Simulation summary

- V₄P₂O (P6̄m2): DFT (PBE) density of electronic states g(E) within roughly 0.2 eV on either side of the Fermi level 1.186 states/eV per atom
- PbGe₂C (P3m1): DFT (r2SCAN) density of electronic states g(E) within roughly 0.2 eV on either side of the Fermi level 0.418 states/eV per atom, mean Fermi speed 6.069 10⁵ m/s
- NbTiSi₄ (Amm2): DFT (PBE) density of electronic states g(E) within roughly 0.2 eV on either side of the Fermi level 0.413 states/eV per atom
- WPtSe4 (P3m1): vdW-DF-C09 density of electronic states g(E) within roughly 0.2 eV on either side of the Fermi level 0.196 states/eV per atom
- PbSnSe₂Te, two-dimensional structure: rVV10 (remark: doubtful: the average over energy may be far from the value at the Fermi level itself, and can even change the other way) density of electronic states g(E) within roughly 0.2 eV on either side of the Fermi level 0.479 states/eV per atom
- Pt₂Ge₃ (P3̄m1), fixed Ni₂Ge₃ cell: WC density of electronic states g(E) within roughly 0.2 eV on either side of the Fermi level 0.443 states/eV per atom
- SnSi₄C₂Ge₃ (Cm), (001) plane strained biaxially by -1%: DFT (PBEsol) density of electronic states g(E) within roughly 0.2 eV on either side of the Fermi level 0.080 states/eV per atom, strain energy E_s 2.285 meV per atom, ⟨σ_∥⟩ (tension positive) -2.086 GPa
- ZrNbN2 (P4/mmm), -0.5% biaxial strain in the (001) plane: DFT (PBE) density of electronic states g(E) within roughly 0.2 eV on either side of the Fermi level 0.447 states/eV per atom, strain energy E_s 1.190 meV per atom, ⟨σ_∥⟩ (tension positive) -3.270 GPa
- Au₄CuAl₅ (P6̄m2): DFT-LDA density of electronic states g(E) within roughly 0.2 eV on either side of the Fermi level 0.388 states/eV per atom
- AgIn (P3m1), +1.6% uniaxial strain parallel to [0001]: DFT (PBEsol) (remark: doubtful) density of electronic states g(E) within roughly 0.2 eV on either side of the Fermi level 0.320 states/eV per atom
- rock-salt LaAs (Fm3̄m), (110) plane strained biaxially by -1%: DFT (PBE) (remark: doubtful) density of electronic states g(E) within roughly 0.2 eV on either side of the Fermi level 0.095 states/eV per atom
- CuAl2-type Ta2Ni (I4/mcm): TPSS density of electronic states g(E) within roughly 0.2 eV on either side of the Fermi level 0.993 states/eV per atom
- GaAlO₃ (Pm3̄m): WC density of electronic states g(E) within roughly 0.2 eV on either side of the Fermi level 0.426 states/eV per atom
- KGdIr₂Se₆ (P4/mmm): DFT (r2SCAN) density of electronic states g(E) within roughly 0.2 eV on either side of the Fermi level 0.737 states/eV per atom, spin polarisation in the vicinity of the Fermi level -3.36 %
- HfTaC₂ (R3̄m): DFT (PBE) density of electronic states g(E) within roughly 0.2 eV on either side of the Fermi level 0.235 states/eV per atom
- TaN (P-62m), -1.5% biaxial strain in the (10-10) plane: DFT (r2SCAN) density of electronic states g(E) within roughly 0.2 eV on either side of the Fermi level 0.084 states/eV per atom, strain energy E_s 11.24 meV per atom, ⟨σ_∥⟩ (tension positive) -10.50 GPa
- La2AgGa (P4/mmm), at 6 GPa: DFT (r2SCAN) (remark: doubtful: the average over energy may be far from the value at the Fermi level itself, and can even change the other way) density of electronic states g(E) within roughly 0.2 eV on either side of the Fermi level 0.790 states/eV per atom
- Mn₂Ni₄ZnGe (C2/m), +1.2% uniaxial strain parallel to [001]: DFT (PBEsol) density of electronic states g(E) within roughly 0.2 eV on either side of the Fermi level 0.510 states/eV per atom, spin polarisation in the vicinity of the Fermi level -3.63 %, max. atomic spin moment m_s 3.220 μB, strain energy E_s 0.625 meV per atom, uniaxial stress (tension positive) 1.382 GPa
- L10 FeNi (P4/mmm): DFT (PBEsol) density of electronic states g(E) within roughly 0.2 eV on either side of the Fermi level 0.621 states/eV per atom, mean Fermi speed 4.495 10⁵ m/s, spin polarisation in the vicinity of the Fermi level -34.94 %, max. atomic spin moment m_s 2.562 μB, ΔE relative to the CsCl-type structure -161.5 meV per atom; vs lab value: FeNi (alloy, Fm-3m): ordered moment 2.6 μB (for Fe, neutron diffuse scattering)
- hexagonal close-packed Ta: DFT (PBE) density of electronic states g(E) within roughly 0.2 eV on either side of the Fermi level 1.291 states/eV per atom, mean Fermi speed 4.805 10⁵ m/s
- TaVN₂ (Imm2): PW91 (remark: doubtful) density of electronic states g(E) within roughly 0.2 eV on either side of the Fermi level 0.092 states/eV per atom
- MnVN₂Br₂ (P6̄m2), (0001) plane strained biaxially by -0.75%: DFT (r2SCAN) density of electronic states g(E) within roughly 0.2 eV on either side of the Fermi level 0.339 states/eV per atom, spin polarisation in the vicinity of the Fermi level 71.76 %, max. atomic spin moment m_s 4.370 μB
- SrAg₂Ge₂ (I4/mmm): optB88-vdW density of electronic states g(E) within roughly 0.2 eV on either side of the Fermi level 0.321 states/eV per atom
- TaWC₂ (R3̄m): revPBE density of electronic states g(E) within roughly 0.2 eV on either side of the Fermi level 0.388 states/eV per atom, mean Fermi speed 7.297 10⁵ m/s